Simulation summary

r2SCAN gives CdZn7Ba2 (space group P-4m2) a ρ of 6.165 g/cc, an average distance from each atom to its closest neighbor of 2.824 angstrom, an a of 4.533 angstrom and a mean distance d_avg of the 4 nearest atoms from the Cd site of 2.723 angstrom.
r2SCAN predicts that Rh8Cu (space group I4/mmm) (+1.5% shear strain between [001] and [100]) has a DOS within ~0.2 eV of EF of 1.643 states/eV per atom, an E(ε) − E(0) of 1.520 meV per atom and a shear stress of 2.332 GPa.
rev-vdW-DF2 gives 1T''-vanadium ditelluride ((010)-plane biaxial strain: -1%) a DOS within ~0.2 eV of EF of 0.555 states/eV per atom, an E(ε) − E(0) of 1.353 meV per atom and a direction-averaged in-plane stress σip (positive for tension) of -0.936 GPa.
PBEsol gives BiCdKBr6 (space group P312) (remark: doubtful: two programs disagree under PBEsol) a mh* (harmonic average over directions) of 4.572 m_0.
HSE06 gives BiMgKI6 (space group P312) (under biaxial strain of +1.5% in the (0001) plane, other dimensions fixed) a calculated minimum vertical band gap of 3.631 eV, a mh* (harmonic average over directions) of 3.034 m_0, an E(ε) − E(0) of 2.093 meV per atom and a direction-averaged in-plane stress σip (positive for tension) of 0.491 GPa.
r2SCAN predicts that NaYZn2Ga2 (space group P-3m1) has a ρ of 5.191 g/cc, an average distance from each atom to its closest neighbor of 2.755 angstrom, an a of 4.450 angstrom, a c-axis lattice parameter of 7.127 angstrom and a mean distance d_avg of the 14 nearest atoms from the Na site of 3.296 angstrom.
HSE06 predicts that SnHf3 (space group Pm-3m) has a DOS within ~0.2 eV of EF of 0.558 states/eV per atom and an average Fermi velocity of 4.454 10⁵ m/s.
PBEsol predicts that CoNiGeSi (space group Pm) (+1% biaxial strain in the (001) plane, other dimensions held) has a calculated band gap of 0.00 eV.
HSE06 gives Pd2C (space group I4/mcm) (remark: doubtful) a lowest optical-branch frequency at the BZ center (negative for an imaginary mode) of -323.3 cm-1.
r2SCAN gives NbTaZr (space group P3m1) a R(589 nm) of 56.34 %, an imaginary refractive index (589 nm) of 3.062, an index of refraction at 193 nm of 1.041 and an imaginary refractive index (193 nm) of 2.764.
optPBE-vdW predicts that FeCuSr2O3Se (space group P4/nmm) (with the lattice vectors of Ca2CuFeO3Se) has a magnetic moment of 0.51 μB per atom.
r2SCAN gives RuCr2 (space group Fd-3m) (at p = 4.5 GPa) a DOS within ~0.2 eV of EF of 0.734 states/eV per atom.
HSE06+BSE predicts that α-carbon monoxide has a binding energy of the lowest Q = 0 exciton of 5.155 eV, a first bright exciton energy EX of 2.953 eV and a RI at 589 nm (incl. excitons) of 1.551. When CO (P213) is measured, the refractive index is 1.3 (film, at 632.8 nm, 20 K, laser interferometry).
SOGGA11 gives CaMn2P2 (space group I4/mmm) (spins alternating (001) planes) a calculated band gap of 0.00 eV.
PET-OMat-S (machine-learned potential) gives CdTi2Cl4 (space group C2/m) a formation energy from the elements of -1.38 eV atom⁻¹.
PBEsol gives TaY3O7 (space group Cmcm) ((010)-plane biaxial strain: -3%) a mh* (harmonic average over directions) of 1.796 m_0, an E(ε) − E(0) of 25.88 meV per atom and a direction-averaged in-plane stress σip (positive for tension) of -10.76 GPa.